Simulation summary

CuGe2Sr (P21/m, no. 11) was studied in PET-MAD-S 1.6 (machine-learned potential), where its average volume per atom equals 20.6 Å³ per atom.

ordered Sr0.5Ca0.5TiO3 (I-42m, no. 121) was studied in r²SCAN, where its average volume per atom equals 11.6 Å³ per atom.

ordered In0.5Al0.5As0.625P0.125Sb0.25 (P1, no. 1) was studied in HSE, where its average volume per atom equals 26.6 Å³ per atom.

Within EAM (force field), Cu2FePt3 (Cmmm, no. 65) is found to have an average volume per atom of 12.8 Å³ per atom.

Within MACE-MPA-0 (machine-learned potential), AgAlCd2O4 (I-42m, no. 121) is found to have an average volume per atom of 15.0 Å³ per atom.

As measured, Fe3Sn (P63/mmc) has a volume of 13.98 Å³/atom (diffraction). Within GGA-PBEsol, Fe3Sn (P63/mmc) is found to have an average volume per atom of 13.2 Å³ per atom.

Within LDA, Sc2CoSiGe (C2/m) is found to have an average volume per atom of 15.5 Å³ per atom.

Within PET-OMAD-S (machine-learned potential), Ag4BaMg2Zn (R-3m, no. 166) is found to have an average volume per atom of 21.8 Å³ per atom.

MgAu2AgAl2 (P-3m1) was studied in GGA-PBEsol, where its average volume per atom equals 16.5 Å³ per atom.

Within GGA-PBEsol, AgS4Y5 (C2/m, no. 12) is found to have an average volume per atom of 21.2 Å³ per atom.

Within MS-PBEl, GaGeNb6 (Pm-3, no. 200) is found to have an average volume per atom of 17.0 Å³ per atom.

AgGaZn (I4mm, no. 107) was studied in r²SCAN, where its average volume per atom equals 16.3 Å³ per atom.

Ca5MgTe6 (C2/m, no. 12) was studied in r²SCAN, where its average volume per atom equals 31.6 Å³ per atom.

Within r²SCAN, SrHg2In2 (I4/mmm) is found to have an average volume per atom of 27.3 Å³ per atom.

Within PET-OMat-S+D3(BJ) (machine-learned potential), Cu2SiTe3 (Fdd2, no. 43) is found to have an average volume per atom of 25.4 Å³ per atom.

RbTlLiMnH6 (P3m1) was studied in GGA-PBEsol, where its average volume per atom equals 13.1 Å³ per atom.

Al3Co4Ta (I4/mmm, no. 139) was studied in r²SCAN, where its average volume per atom equals 12.2 Å³ per atom.

Within GGA-PBEsol, CrCs4S4 (I-42m, no. 121) is found to have an average volume per atom of 35.3 Å³ per atom.

Within r²SCAN, ordered Cd0.2Zn0.8Se0.2Te0.8 (R3m, no. 160) is found to have an average volume per atom of 28.6 Å³ per atom.

Cu4La3SbO4S2Se2 (I4mm) was studied in r²SCAN, where its average volume per atom equals 17.1 Å³ per atom.

Within SevenNet-0 (machine-learned potential), InSn (Pmmn) is found to have an average volume per atom of 27.8 Å³ per atom.

Within r2SCAN+SOC, Mo3NbW2 (Cmmm, no. 65) is found to have an average volume per atom of 16.1 Å³ per atom.

Within r²SCAN, CeFe2P2 (I4/mmm, no. 139) is found to have an average volume per atom of 14.7 Å³ per atom.

Within PET-MAD-S 1.6+D3(BJ) (machine-learned potential), ZrPtSe4 (C2/m) is found to have an average volume per atom of 23.7 Å³ per atom.

Within GGA-PBEsol, Ta5S8 (C2/m) is found to have an average volume per atom of 17.9 Å³ per atom.

Within r²SCAN, AlCu4 (P-3m1, no. 164) is found to have an average volume per atom of 12.2 Å³ per atom.

Within MACE-MPA-0 (machine-learned potential), GeNbPt (Pnma, no. 62) is found to have an average volume per atom of 16.0 Å³ per atom.

Within r²SCAN, Ca2O12Pd2SeTe (C2, no. 5) is found to have an average volume per atom of 12.5 Å³ per atom.

Within r²SCAN, ordered Sc0.5Ga0.5N (R-3m, no. 166) is found to have an average volume per atom of 10.4 Å³ per atom.

Cs2MnO4Rb (Imm2, no. 44) was studied in GGA-PBEsol, where its average volume per atom equals 22.1 Å³ per atom.

Within HSE, Ca2Ge3O8 (C2/m, no. 12) is found to have an average volume per atom of 11.6 Å³ per atom.

When CaNb2O6 (Pbcn) is measured, the volume is 12.41 Å³/atom (diffraction). Within r2SCAN+D3(BJ)-ATM, CaNb2O6 (calcium metaniobate) (C2/m, no. 12) is found to have an average volume per atom of 13.7 Å³ per atom.